PdCo (#166)
functional: DFT (LDA)
density of electronic states g(E) within roughly 0.2 eV on either side of the Fermi level: 1.072 states/eV per atom
average vF: 3.597 10⁵ m/s
DOS spin polarization near EF: -72.76 %
maximum site-projected spin moment: 1.831 μB
experimental value: PdCo (phase not stated): ordered moment 2 μB (for Co, neutron diffraction)

PtSeTe, two-dimensional crystal
functional: DFT-r2SCAN
remark: doubtful
electron affinity (EA): 4.70 eV

indium oxide (#62)
functional: DFT-PBE
atomic volume: 12.7 Å3/atom
experimental value: In2O3 (R-3c): volume 12.61 Å³/atom (diffraction)

SiWO5 (#107)
functional: r²SCAN+D3(BJ)
remark: doubtful
reciprocal of the direction-averaged inverse hole effective mass: 1.343 mₑ

Sn3S2Se4 (#156)
functional: LAK
remark: doubtful: it includes the strain energy of another functional's geometry
formation energy: -0.38 eV per atom

γ-molybdenum monocarbide
functional: LAK
density of electronic states g(E) within roughly 0.2 eV on either side of the Fermi level: 0.183 states/eV per atom
average vF: 5.967 10⁵ m/s

Ga2AlAs3 (#119)
functional: DFT-r2SCAN
reciprocal of the direction-averaged inverse hole effective mass: 0.171 mₑ
modulus of rigidity (Hill average): 46.68 GPa
Hill-averaged Young's modulus: 115.6 GPa
polycrystalline Poisson's ratio ν (Hill average): 0.238
empirically estimated Vickers hardness: 7.048 GPa

HfWTi2Si4 (Pm), +2% uniaxial strain along [010]
functional: DFT-PBEsol
density of electronic states g(E) within roughly 0.2 eV on either side of the Fermi level: 0.642 states/eV per atom
energy relative to the unstrained structure: 2.833 meV atom⁻¹
uniaxial stress (tension positive): 2.706 GPa

InN (P-6m2)
functional: rSCAN
total energy per atom referenced to the wurtzite (B4) structure: 584.6 meV atom⁻¹

cubic perovskite KPbCl3
functional: DFT-PBEsol
remark: without LO-TO splitting
ω_max(Γ): 138 cm^-1

vacancy-ordered double perovskite cesium hexachlorotitanate
functional: HSE03
calculated energy gap: 3.37 eV
experimental value: Cs2TiCl6 (Fm-3m): optical gap 2.54 eV (film, optical absorption onset)

Ag3Cu3Sb2 (Pmm2)
functional: revPBE
density of electronic states g(E) within roughly 0.2 eV on either side of the Fermi level: 0.283 states/eV per atom

Sb4O3S3 (#5)
functional: HSE06@PBE
calculated energy gap: 2.34 eV

Ag2HfWS6 (#146)
functional: MACE-MPA-0 (machine-learned potential)
lowest optical phonon frequency at Γ (imaginary shown as negative): 13.05 cm^-1

Fe5Ni3 (#21)
functional: DFT-PBEsol
atomic volume: 10.9 Å3/atom

Fe2Co7Mn (#156)
functional: DFT-r2SCAN
density of electronic states g(E) within roughly 0.2 eV on either side of the Fermi level: 0.772 states/eV per atom
DOS spin polarization near EF: -61.65 %
maximum site-projected spin moment: 3.147 μB

CoMg2 (P-3m1)
functional: DFT (LDA)
density of electronic states g(E) within roughly 0.2 eV on either side of the Fermi level: 1.012 states/eV per atom
average vF: 2.815 10⁵ m/s
DOS spin polarization near EF: -61.06 %
maximum site-projected spin moment: 1.288 μB

TaO2, sheet
functional: revPBE
density of electronic states g(E) within roughly 0.2 eV on either side of the Fermi level: 0.890 states/eV per atom

GeSi3 (P-6m2)
functional: Tersoff (force field)
lowest optical phonon frequency at Γ (imaginary shown as negative): 86.44 cm^-1

WSSe (P-6m2)
functional: PBE+D3(BJ)
unit-cell edge length a: 3.213 Å
lattice parameter c: 24.92 Å
volumetric mass density: 8.789 g/cm^3
average nearest-neighbor distance: 2.462 Å
d_min(W–first shell): 2.413 Å
longest center-to-vertex distance in the W coordination polyhedron: 2.529 Å

ordered Ta0.5Nb1.5CN (#25), under biaxial strain of +0.5% in the (001) plane
functional: DFT-PBEsol
density of electronic states g(E) within roughly 0.2 eV on either side of the Fermi level: 0.540 states/eV per atom
energy relative to the unstrained structure: 1.165 meV atom⁻¹
direction-averaged in-plane stress σip (positive for tension): 3.575 GPa

copper(I) chloride, two-dimensional crystal
functional: DFT-PBE
remark: without LO-TO splitting
ω_max(Γ): 216 cm^-1

SnS2, sheet, +3% biaxial strain in its plane
functional: PBE+D3(BJ)
energy relative to the unstrained structure: 18.57 meV atom⁻¹
mean normal membrane stress (tension positive): 2.405 N/m

ordered Cd0.2Zn0.8S (#156)
functional: DFT-PBEsol
atomic volume: 20.3 Å3/atom